First-principles data

Within DFT (PBEsol), the Ti2SiGe(100) surface in C2/m (8.7 Å thick) is found to have a density of electronic states g(E) within roughly 0.2 eV on either side of the Fermi level of 0.734 states/eV per atom.
Within DFT (r2SCAN), a (100) film of Cu3Sb (about 9 Å thick, with Ag for the outermost Cu) is found to have a density of electronic states g(E) within roughly 0.2 eV on either side of the Fermi level of 0.198 states/eV per atom.
the AuCuIn8(010) surface in C222 (12.2 Å thick) was studied in DFT (PBE) (remark: doubtful), where its density of electronic states g(E) within roughly 0.2 eV on either side of the Fermi level equals 0.513 states/eV per atom.
CuAl2-type chromium diantimonide was studied in DFT (r2SCAN), where its density of electronic states g(E) within roughly 0.2 eV on either side of the Fermi level equals 0.620 states/eV per atom, its degree of spin polarisation around EF equals 19.28 % and its largest atomic spin magnetic moment equals 3.252 μ_B. In the lab, CrSb2 (orthorhombic marcasite, Pnnm) shows an ordered moment of 1.9 μB (for Cr, neutron diffraction).
Within DFT (r2SCAN), a slab cut parallel to the (11-20) plane of AuPdSn2 (ca. 8 Å thick, outermost tin exchanged for silver) (remark: doubtful) is found to have a density of electronic states g(E) within roughly 0.2 eV on either side of the Fermi level of 0.367 states/eV per atom.
Within DFT-LDA, the (11-20) surface of VMoN2 in P63/mmc (5.6 Å film) is found to have a density of electronic states g(E) within roughly 0.2 eV on either side of the Fermi level of 0.879 states/eV per atom.
the ThSi2-type barium digermanide(110) surface in I4_1/amd (5.0 Å thick) was studied in PW91, where its density of electronic states g(E) within roughly 0.2 eV on either side of the Fermi level equals 0.270 states/eV per atom.
The (110) surface of PtNiSi2 in P4mm (6.9 Å film) was studied in DFT (PBEsol) (remark: doubtful), where its density of electronic states g(E) within roughly 0.2 eV on either side of the Fermi level equals 0.250 states/eV per atom.